Calculated properties

We ran DFT-r2SCAN on Ca₃VN₃ (Cmcm, no. 63) and found that its atomic volume is 15.8 Å^3/atom. In experiments on Ca3VN3 (Cmcm), the volume is 16.02 Å³/atom (diffraction).
We ran r2SCAN+rVV10 on Ca₃In₂Cl₈ (C2/m, no. 12) and found that its incompressibility is 19 GPa.
We ran DFT-r2SCAN on Sr₂ZnGe₂O₇ melilite and found that its mean linear thermal expansion coefficient at 300 K within the full quasi-harmonic approximation (r2SCAN) is 10.9 10⁻⁶/K and its r²SCAN fraction of the positive part of CTE(300 K) compensated by modes with γ_i < 0 is 0.00 %.
We ran DFT-PBEsol on Zr₆Cr₇ (R3̄m, no. 166) and found that its modulus of rigidity is 36 GPa and its elastic modulus (E) is 101 GPa.
We ran r2SCAN+rVV10 on Cu₂Hg₃S₄ (C2/c, no. 15) and found that its atomic volume is 21.0 Å^3/atom.
When Bi₂SeS₂ (R3̄m, no. 166) is calculated with DFT-HSE06, the theoretical electronic band gap is 1.41 eV.
When As₂Te₂S (R3̄m, no. 166) is calculated with optB86b-vdW, the atomic volume is 25.5 Å^3/atom.
When AuSbN2 (I-42d) is calculated with DFT-r2SCAN, the atomic volume is 15.5 Å^3/atom.
We ran DFT-PBEsol on Mg₂GeN₂ (P4₂/mbc, no. 135) and found that its atomic volume is 11.8 Å^3/atom.
When the (112̄3) W₅N₆ surface (P6₃/mcm, no. 193) is calculated with DFT-r2SCAN, the surface energy γ is 2.74 J/m2.
We ran DFT-r2SCAN on Pm₂Ni (C2/m, no. 12) and found that its theoretical density is 7.42 g/cm³, its energy relative to the most stable decomposition products is 7 meV/atom and its Fermi-level density of states is 0.85 per eV per atom.
We ran BEEF-vdW, on RPBE's structures on the (001) surface of MoSi2-type Zr2Pd (I4/mmm) and found that its E_ads(H) from BEEF-vdW is -0.62 eV.
We ran DFT-r2SCAN on U₂O₂Te (I4/mmm, no. 139) and found that its formation energy per atom is -2.69 eV atom⁻¹.
We ran DFT-r2SCAN on Hf₂ZnB₂ (P6̄m2, no. 187) and found that its mean specific surface energy of the Wulff polyhedron is 1.968 J/m2, its Wulff shape flatness is 1.09, its equilibrium crystal shape (ECS) elongation is 1, its Wulff shape sphericity Ψ is 0.95 and its formation energy ΔE_f for a 5 nm crystallite is -0.424 eV atom⁻¹.
When Heusler Pd₂ZrAl is calculated with r2SCAN, with the LDA for the positron, the defect-free positron lifetime τ_bulk is 119 ps.
We ran r2SCAN+rVV10 on the (021) surface of RbTb2Ag3Te5 (Cmcm) and found that its surface energy γ is 0.46 J/m2.